First-principles data

Within PBEsol, a sheet of Sb2 Te3 (remark: doubtful) is found to have a hole effective mass (harmonic mean over directions) of 0.711 m₀.

Cl2 Zn1 (R-3m) (at the lattice parameters of NiCl2) was studied in rev-vdW-DF2, where its mean nearest-neighbour distance equals 2.437 Å and its mean Zn-site bond distance (CN = 6) equals 2.437 Å.

La2 Lu1 O6 Y1 (P3m1) was studied in MACE-MPA-0 (machine-learned potential), where its elastic stiffness constant C11 equals 176.7 GPa, its elastic stiffness constant C12 equals 141.2 GPa, its elastic stiffness constant C13 equals 79.42 GPa, its elastic stiffness constant C33 equals 144.6 GPa and its elastic stiffness constant C44 equals 55.43 GPa.

Hf2 N5 Ti1 Zr2 (I4mm) was studied in PET-OMAD-S (machine-learned potential), where its K_0 equals 247 GPa.

Hf1 O6 Sr2 Ti1 (P4/mmm) (+2.4% uniaxial strain parallel to [001]) was studied in PBEsol, where its strain averaged over the two transverse directions equals -0.450 %.

Hf2 Ir1 Si8 Ti5 (Pm) (+1.2% (010) biaxial strain) was studied in LDA, where its DOS near E_F (about ±0.4 eV) equals 0.505 states/eV per atom.

Within GFN1-xTB (tight binding), Ga2InAs3 (Imm2) is found to have an atomic volume of 24 Å^3/atom.

Na2 O2 Pt1 (Immm) (biaxially strained by +2.4% in the (001) plane, cell otherwise fixed) was studied in PBE, where its theoretical E_g equals 1.2 eV.

Within r2SCAN, Ag4 Bi2 Ca1 (R-3m) is found to have a DOS near E_F (about ±0.2 eV) of 0.153 states/eV per atom.

Within LDA, Al1 Ga2 Lu1 O6 (Cm) is found to have a CBM effective mass of 0.33 m₀.

When Mo0.5W0.5Se2 (monolayer, P63/mmc) is measured, the optical gap is 1.65 eV (monolayer, 12 K, photoluminescence). Within GW (G0W0 from PBE), Mo1 Se4 W1 (P-6m2) is found to have a theoretical E_g of 1.2 eV.

When NbCo2 (Fd-3m) is measured, the formation enthalpy is -13.7 kcal/mol (298 K). C15 NbCo2 (Fd-3m) was studied in PBEsol (remark: doubtful), where its ΔE_f equals -0.2 eV per atom.

O4 Sc1 Ta1 (C2/c) was studied in PBE, where its total-energy difference E − E_P-4m2 equals -90.79 meV atom⁻¹.

Cr1 Ge1 O4 (Cmmm) was studied in SevenNet-l3i5 (machine-learned potential), where its Hill-averaged shear modulus G_H equals 90.33 GPa and its Young's modulus (Voigt–Reuss–Hill average) equals 238.4 GPa.

Ge1 O4 Ti1 (P63) was studied in GLLB-SC, where its theoretical E_g equals 6.9 eV.

Within MACE-MPA-0 (machine-learned potential), beta-NiZn (Pm-3m) (remark: without LO-TO splitting) is found to have a highest-frequency Γ mode without LO–TO splitting of 214 1/cm.